MoNb2Se4Te2 (P3m1, no. 156), ε_[1-100] = -1%, uniaxial; r²SCAN+rVV10; lattice parameter a 3.464 angstrom; lattice parameter c 20.66 angstrom; D_calc 6.552 g/cc; average nearest-neighbor distance ⟨d_NN⟩ 2.635 angstrom; minimum first-shell distance around Mo 2.707 angstrom; longest center-to-vertex distance in the Mo coordination polyhedron 2.717 angstrom
TiRh4Zn2Ge (P4/mmm), +1% biaxial strain in the (001) plane; DFT-r2SCAN; lattice parameter a 4.252 angstrom; lattice parameter c 6.059 angstrom; D_calc 10.05 g/cc; average nearest-neighbor distance ⟨d_NN⟩ 2.599 angstrom; minimum first-shell distance around Ti 2.634 angstrom; longest center-to-vertex distance in the Ti coordination polyhedron 2.634 angstrom
Co8PtRh (P4/m, no. 83), +3% (001) biaxial strain; DFT-r2SCAN; lattice parameter a 5.908 angstrom; lattice parameter c 3.417 angstrom; D_calc 10.71 g/cc; average nearest-neighbor distance ⟨d_NN⟩ 2.492 angstrom; minimum first-shell distance around Rh 2.563 angstrom; longest center-to-vertex distance in the Rh coordination polyhedron 2.600 angstrom
C8H26Al2N4 (P-1, no. 2); HSE06+D3; lattice parameter a 6.078 angstrom; lattice constant b 6.838 angstrom; lattice parameter c 8.565 angstrom; D_calc 1.162 g/cc; average nearest-neighbor distance ⟨d_NN⟩ 1.179 angstrom; minimum first-shell distance around H 1.090 angstrom
Cd2MgTe7Zn4 (R3m, no. 160), +0.75% (0001) biaxial strain; DFT-r2SCAN; lattice parameter a 4.471 angstrom; lattice parameter c 76.32 angstrom; D_calc 5.293 g/cc; average nearest-neighbor distance ⟨d_NN⟩ 2.690 angstrom; minimum first-shell distance around Te 2.644 angstrom; longest center-to-vertex distance in the Te coordination polyhedron 2.828 angstrom
MnBiAsO5 (P-1); DFT-HSE06; lattice parameter a 5.407 angstrom; lattice constant b 6.950 angstrom; lattice parameter c 6.954 angstrom; D_calc 6.162 g/cc; average nearest-neighbor distance ⟨d_NN⟩ 1.844 angstrom
C4H20Cl6Ir2O6 (P-1, no. 2), under 4 GPa pressure; HSE06+D3; lattice parameter a 6.733 angstrom; lattice constant b 7.233 angstrom; lattice parameter c 7.961 angstrom; D_calc 3.488 g/cc; average nearest-neighbor distance ⟨d_NN⟩ 1.272 angstrom; minimum first-shell distance around Ir 2.033 angstrom; vs experiment: C4H20Cl6Ir2O6 (P-1): a = 7.144, b = 7.488, c = 8.636 Å (single crystal, 100 K, single-crystal X-ray diffraction, on the paper's own axes)
O4PW (Cmcm, no. 63), under 15 GPa pressure; DFT-r2SCAN (remark: doubtful: the cells may be in different spin or electronic states, so their differences needn't come from the stated change); lattice parameter a 5.678 angstrom; lattice constant b 7.920 angstrom; lattice parameter c 5.281 angstrom; D_calc 7.798 g/cc; average distance from the W site to its 6 nearest neighbors 2.071 angstrom
Xe (P63/mmc, no. 194), under 1.5 GPa pressure; HSE06+D3; lattice parameter a 4.177 angstrom; lattice parameter c 6.820 angstrom; D_calc 4.232 g/cc; average nearest-neighbor distance ⟨d_NN⟩ 4.176 angstrom; minimum first-shell distance around Xe 4.176 angstrom; longest center-to-vertex distance in the Xe coordination polyhedron 4.177 angstrom; vs experiment: Xe (P63/mmc): a = 4.34 Å (film, 26 K); Xe (fcc, Fm-3m) at ambient pressure: density = 3.78 g/cm³
GdNdO2 (R-3m); DFT-PBEsol; lattice parameter a 3.444 angstrom; lattice parameter c 17.04 angstrom; D_calc 9.493 g/cc; average nearest-neighbor distance ⟨d_NN⟩ 2.416 angstrom
HfO6PtSr2 (Fm-3m, no. 225), under 10 GPa pressure; DFT-HSE06; lattice parameter a 7.903 angstrom; D_calc 8.678 g/cc; average nearest-neighbor distance ⟨d_NN⟩ 2.125 angstrom; minimum first-shell distance around O 1.952 angstrom; longest center-to-vertex distance in the O coordination polyhedron 1.999 angstrom; volumetric strain -4.599 %
MnAu4Mg3 (I4/mmm); DFT-PBEsol; lattice parameter a 4.559 angstrom; lattice parameter c 12.90 angstrom; D_calc 11.34 g/cc; average nearest-neighbor distance ⟨d_NN⟩ 2.775 angstrom
Co2Sc2Zr3 (C2/m, no. 12), under 1.5 GPa pressure; DFT-r2SCAN; lattice parameter a 11.04 angstrom; lattice constant b 3.306 angstrom; lattice parameter c 8.096 angstrom; D_calc 5.927 g/cc; average nearest-neighbor distance ⟨d_NN⟩ 2.581 angstrom; minimum first-shell distance around Zr 2.523 angstrom
ordered Fe3Sn0.5Si0.5 (P4/mmm, no. 123), ε_[110] = +3.6%, uniaxial; DFT-PBEsol; lattice parameter a 4.028 angstrom; lattice parameter c 5.878 angstrom; D_calc 8.395 g/cc; average nearest-neighbor distance ⟨d_NN⟩ 2.459 angstrom; minimum first-shell distance around Fe 2.423 angstrom; longest center-to-vertex distance in the Fe coordination polyhedron 2.939 angstrom
ScPd2Ni (P4/mmm), spins alternating (001) planes; DFT-PBEsol; lattice parameter a 3.906 angstrom; lattice parameter c 3.763 angstrom; D_calc 9.156 g/cc; average nearest-neighbor distance ⟨d_NN⟩ 2.712 angstrom
WC-type TeZr, ε_[1-100] = +3%, uniaxial; DFT-r2SCAN; lattice parameter a 3.887 angstrom; lattice parameter c 3.832 angstrom; D_calc 7.387 g/cc; average nearest-neighbor distance ⟨d_NN⟩ 2.929 angstrom; minimum first-shell distance around Te 2.929 angstrom; longest center-to-vertex distance in the Te coordination polyhedron 2.947 angstrom; vs experiment: unstrained TeZr (P-6m2): a = 3.764, c = 3.86 Å (295 K, powder X-ray diffraction)